Ni7Si (space group Fm-3m) by PBEsol → net magnetic moment 0.3 μB/atom
CaZrP2 (space group R-3m), (10-14) surface by r²SCAN → work function 4.2 eV
Eu2GaSi (space group Amm2) by r2SCAN+rVV10 → bulk modulus 47 GPa
orthorhombic strontium tin oxide (space group Pnma) by HSE06 (on a learned potential's structures, which DFT didn't relax again where its forces were small, with any size correction from that potential's own relaxations, and in HSE06's lattice) → migration barrier for O by vacancies in all three directions, by HSE06 0.68 eV
Nd2PdSb4 (space group P-4m2) by r2SCAN+rVV10 → formation energy -0.9 eV/atom
bismuth nickel manganese oxide (Bi2NiMnO6) (space group C2/c) by r2SCAN+U+rVV10 → formation energy -1.5 eV/atom
K2ZrSi3O9 (space group P63/m) by HSE06 → volume 14 Å³/atom; vs experiment: volume = 14.02 Å³/atom (diffraction)
D023 Pd3In, (114)-oriented surface by r²SCAN (remark: on (114), next to Pd) → barrier to splitting adsorbed H2S in r2SCAN 0.15 eV, transition-state energy for splitting H2S in r2SCAN -0.657 eV, energy of H2S's fragments side by side in r2SCAN -1.24 eV
HoRh2Si2 (space group I4/mmm), (001)-oriented surface by r²SCAN → surface energy 1.7 J/m2
ScWSi (space group Pnma) by r²SCAN → density 8.44 g/cm³, energy above competing phases 4 meV/atom, cohesive energy 6.13 eV/atom, states at Fermi level 0.41 per eV per atom
K4BaI6 (space group Cmcm), (001)-oriented surface by r2SCAN+rVV10 → surface energy 0.2 J/m2
Cu2ZnSiSe3S (space group Cm), (001)-oriented surface by HSE06, as a correction to r2SCAN+rVV10 (remark: about 0.6 eV more on a face of like energy) → ionisation energy by HSE06 5.18 eV, electron affinity by HSE06 at the most stable face 3.22 eV
CsScP2S7 (space group C2), temperature: 300, carriers: electrons, doping: 19 by r²SCAN → polar phonon's effective energy 13 meV, longitudinal modulus, as AMSET was given it 25 GPa
FeCo4Ga (space group P3m1), (10-12) surface by r²SCAN → surface energy 2.1 J/m2
discandium trisulfide (Sc2S3) (space group Fddd) by r²SCAN → shear modulus 42 GPa, Young's modulus 102 GPa
AlTi8Nb8Sb7O48 (space group P1), (11-2) surface by r²SCAN → surface energy 0.9 J/m2